With r2SCAN, we obtain for the indium gallium aluminum nitride In3GaAl4N8 (Pm, No. 6) a unit-cell edge length a of 7.767 Å, a length of lattice vector b of 3.255 Å and a c-axis length of 7.807 Å.
With r2SCAN, we obtain for a P substitutional on S (P_S) in Pb6S2Se3Te (C2/m, No. 12) (12.5% P doping) a unit-cell edge length a of 18.97 Å, a length of lattice vector b of 4.362 Å, a c-axis length of 8.738 Å, a ⟨d_NN⟩ (dopant site, 6-fold coordination) of 2.931 Å and a ΔV/V (per-atom volumes) of -0.471 %.
Calculations on a Ti substitutional on Ta (Ti_Ta) in thallium tantalum sulfide Tl3TaS4 (I-43m, No. 217) (on 1 of 4 sublattice sites) with r2SCAN yield a unit-cell edge length a of 7.686 Å, a ⟨d_NN⟩ (dopant site, 4-fold coordination) of 2.279 Å and a ΔV/V (per-atom volumes) of -2.328 %.
With r2SCAN, we obtain for the vanadium carbide V3C (Cmcm, No. 63) a unit-cell edge length a of 2.979 Å, a length of lattice vector b of 8.471 Å, a c-axis length of 6.799 Å, a mass density of 6.382 g/cm3, an average nearest-neighbor distance ⟨d_NN⟩ of 2.182 Å and a smallest interatomic separation of 2.135 Å.
Calculations on a free-standing 2D crystal of Sn3S4Se2 with r2SCAN yield a unit-cell edge length a of 3.728 Å, a length of lattice vector b of 19.33 Å and an out-of-plane distance between the outermost atoms of 3.247 Å.
Calculations on the strontium aluminum oxide Sr3AlO (Pm-3m, No. 221) with r2SCAN yield a unit-cell edge length a of 5.173 Å, a mass density of 3.668 g/cm3, an average nearest-neighbor distance ⟨d_NN⟩ of 2.801 Å and an average distance between Al and its 12 nearest neighbours of 3.658 Å.
With r2SCAN, we obtain for Ta substituting for Sn in Ag2HgSnS2Se2 (Fmm2) (1 in 4) a unit-cell edge length a of 8.273 Å, a length of lattice vector b of 8.539 Å, a c-axis length of 11.94 Å, a ⟨d_NN⟩ (dopant site, 4-fold coordination) of 2.362 Å and a ΔV/V (per-atom volumes) of -0.130 %.
With r2SCAN, we obtain for a S substitutional on P (S_P) (site 1 of 3) in gallium aluminum phosphide Ga2Al3P5 (I-4m2, No. 119) (on 1 of 25 sublattice sites) a unit-cell edge length a of 3.868 Å, a c-axis length of 27.25 Å, a ⟨d_NN⟩ (dopant site, 4-fold coordination) of 2.443 Å and a ΔV/V (per-atom volumes) of -0.268 %.
Calculations on ZnCu2SiS2Te2 (Fmm2, No. 42) with r2SCAN yield a unit-cell edge length a of 7.857 Å, a length of lattice vector b of 8.048 Å, a c-axis length of 11.15 Å, a mass density of 5.085 g/cm3, an average nearest-neighbor distance ⟨d_NN⟩ of 2.332 Å and an average distance between Si and its 4 nearest neighbours of 2.347 Å.
With r2SCAN, we obtain for intermetallic Ti2MoCu (P4/mmm, No. 123) a unit-cell edge length a of 3.177 Å, a c-axis length of 5.966 Å, a mass density of 7.036 g/cm3, an average nearest-neighbor distance ⟨d_NN⟩ of 2.688 Å and a smallest interatomic separation of 2.680 Å.
Calculations on Sb substituting for Te in Sn2STe (Pmc21) (1 in 8) with r2SCAN yield a unit-cell edge length a of 4.149 Å, a length of lattice vector b of 4.824 Å, a c-axis length of 11.90 Å, a ⟨d_NN⟩ (dopant site, 6-fold coordination) of 3.110 Å and a ΔV/V (per-atom volumes) of -0.721 %.
Calculations on a C substitutional on N (C_N) (site 1 of 7) in tantalum niobium nitride Ta3Nb4N7 (Amm2, No. 38) (14.3% C doping) with r2SCAN yield a unit-cell edge length a of 2.875 Å, a length of lattice vector b of 2.960 Å, a c-axis length of 35.90 Å, a ⟨d_NN⟩ (dopant site, 6-fold coordination) of 2.236 Å and a ΔV/V (per-atom volumes) of 0.771 %.
Calculations on intermetallic Nb3WMo8 (Immm, No. 71) with r2SCAN yield a unit-cell edge length a of 4.501 Å, a length of lattice vector b of 9.017 Å, a c-axis length of 9.571 Å, a mass density of 10.52 g/cm3, an average nearest-neighbor distance ⟨d_NN⟩ of 2.732 Å and a smallest interatomic separation of 2.710 Å.
Calculations on intermetallic MnFePd3Ni3 (P4mm, No. 99) with r2SCAN yield a unit-cell edge length a of 3.756 Å, a c-axis length of 7.312 Å, a mass density of 9.759 g/cm3, an average nearest-neighbor distance ⟨d_NN⟩ of 2.561 Å and an average distance between Mn and its 12 nearest neighbours of 2.613 Å.
Calculations on Hf substituting for Y (10-fold site) in Y2NiGe6 (Pm) (1 in 8) with r2SCAN yield a unit-cell edge length a of 3.964 Å, a length of lattice vector b of 4.027 Å, a c-axis length of 10.78 Å, a ⟨d_NN⟩ (dopant site, 10-fold coordination) of 2.958 Å and a ΔV/V (per-atom volumes) of -1.766 %.
With HSE06, we obtain for chalcopyrite ZnSiN2 a unit-cell edge length a of 6.295 Å, a length of lattice vector b of 6.295 Å, a c-axis length of 8.286 Å, a mass density of 4.915 g/cm3, an average nearest-neighbor distance ⟨d_NN⟩ of 1.820 Å and an average distance between Zn and its 4 nearest neighbours of 2.047 Å.
Calculations on Br substituting for S (site 1 of 2) in Pt2S2SeTe (P21/m) (1 in 8) with r2SCAN+D3(BJ) yield a unit-cell edge length a of 5.350 Å, a length of lattice vector b of 3.730 Å, a c-axis length of 12.89 Å, a ⟨d_NN⟩ (dopant site, 3-fold coordination) of 2.658 Å and a ΔV/V (per-atom volumes) of 1.042 %.
With r2SCAN, we obtain for intermetallic Mg2Sc3Pd3 (P6_3/mcm, No. 193) a unit-cell edge length a of 7.932 Å and a c-axis length of 5.510 Å.
With r2SCAN, we obtain for Ta6NbWC8 (Immm) a unit-cell edge length a of 6.300 Å, a length of lattice vector b of 6.304 Å and a c-axis length of 8.915 Å.
Calculations on intermetallic BaMg6Zn4 (P-6m2, No. 187) with r2SCAN yield a unit-cell edge length a of 7.832 Å, a c-axis length of 4.517 Å, a mass density of 3.769 g/cm3, an average nearest-neighbor distance ⟨d_NN⟩ of 2.838 Å and an average distance between Ba and its 18 nearest neighbours of 3.741 Å.
With r2SCAN, we obtain for intermetallic ZrAu3 (Pmmn, No. 59) a unit-cell edge length a of 4.842 Å, a length of lattice vector b of 6.129 Å, a c-axis length of 4.922 Å, a mass density of 15.51 g/cm3, an average nearest-neighbor distance ⟨d_NN⟩ of 2.875 Å and a smallest interatomic separation of 2.870 Å. When it is measured, a = 4.802 Å (polycrystal, X-ray Rietveld refinement, on the paper's own axes).
Calculations on Bi2Ge3O9 (P6_3/m, No. 176) with r2SCAN yield a unit-cell edge length a of 7.002 Å and a c-axis length of 9.903 Å. Measurements on it find a = 7.006, c = 9.786 Å (diffraction).
With r2SCAN, we obtain for In substituting for Hg in Ag2HgSnSTe3 (Cm) (1 in 4) a unit-cell edge length a of 8.894 Å, a length of lattice vector b of 9.009 Å, a c-axis length of 7.699 Å, a ⟨d_NN⟩ (dopant site, 4-fold coordination) of 2.774 Å and a ΔV/V (per-atom volumes) of 0.869 %.
With r2SCAN, we obtain for an Ir substitutional on Co (Ir_Co) in intermetallic HfFeCoGa (F-43m, No. 216) (on 1 of 8 sublattice sites) a unit-cell edge length a of 5.984 Å, a ⟨d_NN⟩ (dopant site, 8-fold coordination) of 2.637 Å and a ΔV/V (per-atom volumes) of 1.320 %.